GeSi₃O₈ (space group P3, no. 143) by PBEsol -> harmonic mean of the directional hole effective masses 1.868 mₑ
PbMgS₂ (space group P-6m2, no. 187) by SCAN (remark: doubtful) -> electronic DOS in a window of about ±0.2 eV centered on the Fermi energy 0.117 states/eV per atom
Ba2PbNb3O9 (space group P4/mmm) by SevenNet-0 (machine-learned potential) -> bulk modulus B 164 GPa
fluorite-type SrCl₂ by SevenNet-0 (machine-learned potential) -> bulk modulus B 37 GPa [observed: bulk modulus 34.3 GPa (195 K, from ultrasonic pulse-echo elastic constants)]
HfZr2TiO8 (space group C222) by PBEsol -> computed band gap E_g 3.03 eV
HfSSe (space group P2₁/m, no. 11), under uniaxial strain of -0.8% in the [001] direction by LDA -> strain-induced change in total energy 0.727 meV per atom, σ (uniaxial, tension positive) -1.040 GPa
LiAgGa₂ (space group Fm-3m, no. 225) by r2SCAN -> atomic volume 16.0 Å^3/atom
CsCl-type CoSi (space group Pm-3m) by rSCAN (remark: doubtful: it includes the strain energy of another functional's geometry) -> relative total energy (P213 phase taken as zero) 160.3 meV per atom
ScB₃N₄ (space group P-6m2, no. 187) by PBE+D3(BJ) -> crystal density 2.535 g cm⁻³, average distance from each atom to its closest neighbor 1.657 Å, cell parameter a 2.870 Å, c-axis length 12.25 Å, average Sc-site bond length (3 nearest neighbors) 1.657 Å
rock-salt TiC (space group Fm-3m), at 6 GPa by PET-OMat-S (machine-learned potential) (remark: without LO-TO splitting) -> highest Γ-point phonon frequency 493 cm-1
Cd4TeO7 (space group F-43m) by LDA -> formation energy -1.12 eV/atom
PbSi₅C₆ (space group P3m1, no. 156), biaxially strained by +1.6% in the (10-10) plane, cell otherwise fixed by PBEsol (remark: doubtful: the gap is so narrow that the bands may be crossed or inverted) -> computed band gap E_g 0.07 eV